## MgCN2 [P63/mmc], -2.4% uniaxial strain along [1-100]
SevenNet-l3i5 (machine-learned potential) results
strain energy Es: 2.060 meV per atom
applied uniaxial stress (σ > 0 for tension): -2.462 GPa

## vacancy-ordered double perovskite Cs2PdI6
rSCAN results
computed minimum vertical band gap: 0.181 eV

## KLi2Bi [Pmmn]
HSE06 results
enthalpy of formation: -0.58 eV atom⁻¹

## NaAgMgSiTe4 [I-4]
PBEsol results
lowest zone-centre optic mode frequency (negative when imaginary): 17.98 cm⁻¹
one-third of the trace of the high-frequency dielectric tensor: 7.313
directionally averaged long-wavelength refractive index: 2.704

## Cd4TaNbN6 [C2]
PBEsol results
computed minimum vertical band gap: 0.848 eV

## zinc-blende GaSb [F-43m], at 1 GPa
PBEsol results
remark: without LO-TO splitting
highest-frequency Γ mode without LO–TO splitting: 227 cm⁻¹
observed: GaSb (zinc blende, F-43m) at ambient pressure: highest zone-centre phonon 225.6 cm⁻¹ (Raman scattering)

## Al5P3Sb2 [R3m]
PET-OMat-S (machine-learned potential) results
enthalpy of formation: -0.36 eV atom⁻¹

## Al4BNP4 [R3m]
mBEEF results
cell volume per atom: 16.4 Å^3/atom

## HfRh2Zn [Fm-3m]
LDA results
cell volume per atom: 14.5 Å^3/atom

## CuAgZnTiS4 [I-4]
r2SCAN results
remark: without LO-TO splitting
highest-frequency Γ mode without LO–TO splitting: 405 cm⁻¹

## HfZr2S2Se2Te2 [Cm], (001) biaxial strain, ε = -1.2%
r2SCAN+D3(BJ) results
electronic DOS in a window of about ±0.2 eV centered on the Fermi energy: 0.126 states/eV per atom
strain energy Es: 1.820 meV per atom
avg. in-plane stress (+ = tension): -0.871 GPa

## HfAu2 [P6/mmm]
r2SCAN results
remark: doubtful
lowest zone-centre optic mode frequency (negative when imaginary): 54.58 cm⁻¹

## Ru2Rh4In5Ga [I4mm]
LDA+SOC results
electronic DOS in a window of about ±0.4 eV centered on the Fermi energy: 0.440 states/eV per atom

## Be2Zn3CdSe2Te4 [C2], ε_[100] = +2%, uniaxial
r2SCAN results
cell volume per atom: 25.7 Å^3/atom

## Ta4Au [Fmmm], (010) biaxial strain, ε = -3%
r2SCAN results
remark: without LO-TO splitting
highest-frequency Γ mode without LO–TO splitting: 189 cm⁻¹

## L12 Ni3Fe [Pm-3m], +2.4% (001) biaxial strain, out-of-plane dimension fixed
HSE06 results
remark: without LO-TO splitting
highest-frequency Γ mode without LO–TO splitting: 280 cm⁻¹

## Ta5VPd4 [Cmmm]
r2SCAN results
enthalpy of formation: -0.29 eV atom⁻¹

## NbB4 [P6_3/mmc]
HSE06 results
enthalpy of formation: -0.24 eV atom⁻¹

## K2PtP2 [Cmcm]
HSE06 results
cell volume per atom: 27.0 Å^3/atom

## Ba2MgS2Br2 [I4/mmm]
HSE06 results
computed band gap: 3.41 eV

## CaPtP [P6_3/mmc]
PBEsol results
remark: without LO-TO splitting
highest-frequency Γ mode without LO–TO splitting: 348 cm⁻¹

## YTi2Ga4 [I4/mmm]
AM05 results
cell volume per atom: 17.1 Å^3/atom
observed: volume 17.65 Å³/atom (diffraction)

## Sr3CaMg2 [P4/mmm]
HSE06 results
remark: doubtful: it includes the strain energy of another functional's geometry
enthalpy of formation: -0.03 eV atom⁻¹

## Cs2GeP2 [Ibam], -1.2% biaxial strain in the (100) plane
PET-MAD-S 1.6 (machine-learned potential) results
remark: without LO-TO splitting
highest-frequency Γ mode without LO–TO splitting: 359 cm⁻¹